HfZrO4 (space group #11) (biaxial ε∥ = -1%, (010) plane) was studied in DFT-PBE, where its volume equals 11.2 Å³ per atom.
In experiments on FePt3 (Pm-3m), the volume is 14.42 Å³/atom (diffraction). FePt3 (space group #123) was studied in DFT-PBEsol, where its volume equals 14.4 Å³ per atom.
KFe4Sb12 (space group #204) was studied in DFT-PBE, where its volume equals 23.1 Å³ per atom.
Experiment gives K4PbO4 (P-1) a volume of 20.79 Å³/atom (diffraction). K4PbO4 (space group #2) was studied in DFT-PBEsol, where its volume equals 20.5 Å³ per atom.
Within DFT-PBEsol, La2FeTiO6 (space group #123) is found to have a volume of 11.4 Å³ per atom.
When Na2PtO2 (Immm) is measured, the volume is 13.71 Å³/atom (diffraction). Within DFT (LDA), Na2PtO2 (space group #71) is found to have a volume of 12.9 Å³ per atom.
MoReTe4 (space group #187) was studied in rev-vdW-DF2, where its volume equals 25.5 Å³ per atom.
Within MACE-MPA-0 (machine-learned potential), Nb3V3S8 (space group #6) (biaxial ε∥ = -1.2%, (100) plane) is found to have a volume of 18.0 Å³ per atom.
Cu6SnSi (space group #25) was studied in AM05, where its volume equals 12.7 Å³ per atom.
Fe2RuGa (space group #225) was studied in DFT-PBEsol, where its volume equals 12.4 Å³ per atom.
As measured, LiAg (Pm-3m) has a volume of 15.90 Å³/atom (diffraction). Within TPSS, CsCl-type LiAg is found to have a volume of 15.3 Å³ per atom.
Within GFN1-xTB (tight binding), Al4PAs3 (space group #38) (biaxial ε∥ = +2.25%, (001) plane) is found to have a volume of 21.9 Å³ per atom.
As measured, Si3N4 (P63/m) has a volume of 10.40 Å³/atom (295 K, diffraction). β-Si3N4 (space group P63/m) (started as P63/m) was studied in PBE+D3, where its volume equals 10.5 Å³ per atom.
Within DFT (LDA), SnMoS4 (space group #10) is found to have a volume of 19.2 Å³ per atom.
Within DFT-PBEsol, Ga2Al2SbPAs2 (space group #42) is found to have a volume of 23.5 Å³ per atom.
Within rigid-ion Morse (force field), Mg3ZnO4 (space group #187) is found to have a volume of 11.2 Å³ per atom.
LaYV2O6 (space group #31) was studied in SevenNet-0 (machine-learned potential), where its volume equals 12.2 Å³ per atom.
Within PET-OMat-S (machine-learned potential), HfMo2N3 (space group P-3m1) is found to have a volume of 10.7 Å³ per atom.
As measured, GaSe (P63/mmc) has a volume of 24.24 Å³/atom (diffraction). γ-GaSe (space group R3m) was studied in PET-OMAD-S+D3(BJ) (machine-learned potential), where its volume equals 22.9 Å³ per atom.
AlB4N4P (space group #160) was studied in GFN1-xTB (tight binding), where its volume equals 8.2 Å³ per atom.
Within CHGNet 0.3.0+D3(BJ) (machine-learned potential), CaAl2SnO6 (space group #155) (at 15 GPa) is found to have a volume of 9.4 Å³ per atom.
4H-SnS2 (space group #186) was studied in r²SCAN+D3(BJ), where its volume equals 23.0 Å³ per atom.
RbZrFeAs2 (space group #119) (ferromagnetic order) was studied in DFT-PBEsol, where its volume equals 25.3 Å³ per atom.
Within MACE-MPA-0 (machine-learned potential), Mg2SSe (space group #123) (ε_[110] = +1.5%, uniaxial) is found to have a volume of 19.5 Å³ per atom.